Calculated properties

At the PBEsol level, ThCr2Si2-type BaCu2S2 (+2% uniaxial strain parallel to [100]) shows a calculated minimum direct energy gap of 0.334 eV. In the lab, unstrained BaCu2S2 (α, Pnma) shows a band gap of 2.3 eV.
According to mBJ, Sc2In2AlN5 in C2/m has a harmonic average of the effective mass of holes over crystal directions of 0.775 m0.
According to PBEsol, ordered Cd0.5Zn0.5Se in P3m1 (remark: doubtful) has an average ε_∞ of 8.189 and a mean long-wavelength refractive index of 2.862.
According to CHGNet 0.3.0 (machine-learned potential), Ta2NbSi6 in C222 (biaxial ε_∥ = -1.5%, (001) plane) has a volume per atom of 14.5 A^3/atom.
At the GFN1-xTB (tight binding) level, ordered Sn0.125Si0.875 in Pm (biaxial ε_∥ = +1.5%, (100) plane) shows a lowest q = 0 optical phonon frequency ν_opt (minus sign if imaginary) of 48.62 cm-1.
At the MACE-MPA-0 (machine-learned potential) level, FeB-type TiSi (-3% uniaxial strain parallel to [100]) shows a volume per atom of 14.6 A^3/atom.
According to PBE, moissanite-6H (SiC) (biaxial ε_∥ = +2%, (0001) plane) has a calculated electronic band gap of 1.89 eV. In experiments on unstrained SiC (6H, P63mc), the band gap is 3.02 eV.
According to SCAN, CoCu in Pm-3m has a density of states N(E) averaged over approximately E_F ± 0.2 eV of 0.820 states/eV per atom, an average v_F of 3.614 10⁵ m/s, a spin polarisation in the vicinity of the Fermi level of -63.37 % and a largest on-site spin moment of 1.859 μ_B.
According to rev-vdW-DF2, FeNbSe4 in P-6m2 (biaxial ε_∥ = +2.4%, (0001) plane) has a lattice constant a of 3.473 Å, a unit cell dimension c of 12.09 Å, a D_calc of 6.111 g cm⁻³, a nearest-neighbor distance averaged over all atoms of 2.529 Å, a distance from iron to the closest atom in its first coordination shell of 2.446 Å and a d_max from Fe to its first coordination shell of 2.446 Å.
According to PBE, double perovskite Ba2ScNbO6 has a bulk modulus B of 143 GPa.
At the HSEsol level, a nanosheet of SbInSeTe2 shows a calculated electronic band gap of 1.09 eV.
At the TPSS level, ordered Sc0.5Al0.5N in P-3m1 shows a calculated electronic band gap of 0.34 eV.
According to PBEsol, a nanosheet of GaTe has a conduction band minimum below the vacuum level of 3.84 eV.
At the PBE0 level, YSc4GaN6 in P4mm (constrained to the YSc4InN6 lattice) shows a calculated electronic band gap of 1.78 eV.
At the PBEsol level, WNiAl10 in P312 shows a volume per atom of 15.0 A^3/atom.
According to SevenNet-l3i5 (machine-learned potential), LiCaAlF6 in P-31c has a volume per atom of 12.1 A^3/atom. When it is measured, the volume is 11.57 Å³/atom (diffraction).
At the MACE-MPA-0 (machine-learned potential) level, Li2LaCd in Fm-3m shows a formation energy per atom of -0.10 eV atom⁻¹.
At the PW91 level, a nanosheet of Ge2Sb2Te shows an electron work function of 4.53 eV.
According to PBE+U, V3MnAu4O12 in Cm has a formation energy per atom of -1.38 eV atom⁻¹.
According to PBEsol, Si in C2/m (biaxial ε_∥ = -0.8%, (001) plane) (remark: without LO-TO splitting) has an ω_max(Γ) of 536 cm-1. When unstrained Si (Fd-3m) is measured, the highest zone-centre phonon is 520 cm⁻¹ (Raman scattering).
At the PBE level, MoRu in P-3m1 shows a density of states N(E) averaged over approximately E_F ± 0.2 eV of 0.925 states/eV per atom and an average v_F of 4.331 10⁵ m/s.
At the rev-vdW-DF2 level, ReVS2Se2 in P-6m2 shows a D_calc of 6.741 g cm⁻³, a nearest-neighbor distance averaged over all atoms of 2.441 Å, a lattice constant a of 3.281 Å, a unit cell dimension c of 12.14 Å and a mean distance d_avg of the 6 nearest atoms from the Re site of 2.404 Å.
According to LDA, LaRu2Cd2B in P4/mmm (biaxial ε_∥ = +4.5%, (001) plane) has a density of states N(E) averaged over approximately E_F ± 0.2 eV of 0.502 states/eV per atom, a strain energy per atom of 52.19 meV atom⁻¹ and a half-trace of the in-plane stress tensor (compression negative) of 10.08 GPa.
According to PBEsol, PdAuAg6 in P4/mmm (-2% uniaxial strain parallel to [001]) has a volume per atom of 16.3 A^3/atom.